Computed values

According to r2SCAN+D4, Ga1 In1 S1 Se1 (Pm) has a calculated min. direct gap of 1.122 eV.
At the HSE06@PBE level, F1 Li1 (Fm-3m) shows a calculated min. direct gap of 11.63 eV. When F1 Li1 (Fm-3m) is measured, the band gap is 13.6 eV (direct).
At the HSE06@PBE level, GeBi2Sb2Te7 (P-3m1) (+1.5% biaxial strain in the (0001) plane) (remark: doubtful: the step to a band edge, which was taken from another method's bands, may not hold here) shows a calculated min. direct gap of 0.340 eV.
According to PBEsol, O3 Pb1 Sn1 (R32) has a calculated min. direct gap of 1.403 eV. In experiments on O3 Pb1 Sn1 (Fd-3m), the band gap is 2.8 eV (powder, UV-vis diffuse reflectance).
According to HSE03, Ge3SeTe2 (C2/m) (at 4 GPa) has a calculated min. direct gap of 0.170 eV.
At the LDA level, Sb2 Sc2 Se1 Te5 (Pm) (remark: doubtful) shows a calculated min. direct gap of 0.506 eV.
According to r2SCAN, InAl2NAs2 (Imm2) (remark: doubtful: the gap is so narrow that the bands may be crossed or inverted) has a calculated min. direct gap of 0.161 eV.
At the PBE0@PBE level, Rb3TaNb2O9 (Cm) (on the lattice of K3TaNb2O9) shows a calculated min. direct gap of 4.892 eV.
According to GW (G0W0 from PBE), cubic SrF2 ((110) biaxial strain, ε = +1.2%) has a calculated min. direct gap of 10.26 eV.
At the PBEsol level, Al2 Ga1 N6 Sc2 Y1 (C2) (at 4 GPa) shows a calculated min. direct gap of 1.749 eV.
At the PBE+D3(BJ) level, Mo3 S2 Se6 W1 (Cm) ((100) biaxial strain, ε = -1.5%) shows a calculated min. direct gap of 1.125 eV.
At the B3LYP level, Cl4 Cu1 In1 (P2/m) shows a calculated min. direct gap of 2.348 eV.
At the LDA level, fluorite TiO2 shows a calculated min. direct gap of 1.813 eV. In experiments on TiO2 (anatase, I41/amd), the smallest direct gap is 3.5 eV.
At the GFN1-xTB (tight binding) level, 10H-SiC (P3m1) (uniaxially strained by +2.4% along [1-100]) shows a calculated min. direct gap of 2.942 eV. Measurements on unstrained SiC (3C, F-43m) find a smallest direct gap of 6.0 eV (298 K).
According to optB88-vdW, Li2PNbS6 (R3) (+1% uniaxial strain along [1-100]) has a calculated min. direct gap of 0.894 eV.
At the GW (G0W0 from PBE) level, Ga1 In3 S1 Se3 (P3m1) shows a calculated min. direct gap of 1.117 eV.
At the HSEsol level, Ge1 Hf1 O4 (Cmmm) shows a calculated min. direct gap of 3.098 eV.
According to PBE, K4PtPdF12 (R-3m) has a calculated min. direct gap of 1.615 eV.
According to PBEsol, Al3 Ga2 In1 N6 (Cm) (uniaxially strained by +1.5% along [100]) has a calculated min. direct gap of 2.327 eV.
According to HSE06@PBE, Al1 In1 O3 (R3m) has a calculated min. direct gap of 2.082 eV.
According to PBEsol, β-Ga2O3 (+4.5% uniaxial deformation along [100], cell otherwise fixed) has a calculated min. direct gap of 1.856 eV. Measurements on unstrained Ga2O3 (β, C2/m) find a smallest direct gap of 4.9 eV (ARPES).
At the HSEsol level, ordered Sn0.125Si0.875C (P3m1) (+2.4% equibiaxial strain in (0001), other strain components zero) shows a calculated min. direct gap of 3.528 eV.
At the WC level, Br1 Cl1 I2 In4 (Cm) shows a calculated min. direct gap of 0.887 eV.
According to GW (G0W0 from PBE), Ga1 N1 (P-6m2) has a calculated min. direct gap of 2.719 eV. Experimentally, Ga1 N1 (wurtzite, P63mc) has a band gap of 3.39 eV (298 K).
At the PBE level, Be1 Cd1 Se1 Te1 (P3m1) shows a calculated min. direct gap of 1.208 eV.
At the r2SCAN0 level, Cd1 Ge1 O4 Zn1 (Imma) ((010) biaxial strain, ε = +0.5%) shows a calculated min. direct gap of 3.774 eV.
At the PBE+D3 level, ordered Al0.5Ga1.5O3 (R3) ((10-10) biaxial strain, ε = -0.8%) shows a calculated min. direct gap of 3.563 eV. Measurements on Al0.5Ga1.5O3 (alloy, monoclinic beta, C2/m) find a band gap of 5.15 eV (film, XPS energy loss onset).
At the PBE level, ordered Sn0.25Si0.75O2 (P3m1) shows a calculated min. direct gap of 3.179 eV.
At the LDA level, ordered ZnSe0.5Te0.5 (R3m) shows a calculated min. direct gap of 0.540 eV. Experiment gives ZnSe0.5Te0.5 (alloy, F-43m) a band gap of 2.12 eV.
According to HSE06@PBE, C1 Ge2 O6 (C2) ((001) biaxial strain, ε = -0.8%) has a calculated min. direct gap of 5.840 eV.
According to rSCAN, O2 Si1 (C222_1) ((001) biaxial strain, ε = +2%) has a calculated min. direct gap of 6.248 eV. Experimentally, unstrained O2 Si1 (P42/mnm) has an optical gap of 8.75 eV (single crystal, 290 K, optical absorption threshold).
At the TPSS level, ordered W0.75Mo0.25S2 (P-6m2) shows a calculated min. direct gap of 1.496 eV. Experiment gives W0.75Mo0.25S2 (alloy, P63/mmc) a band gap of 2.27 eV (1 layer, 300 K, scanning tunnelling spectroscopy).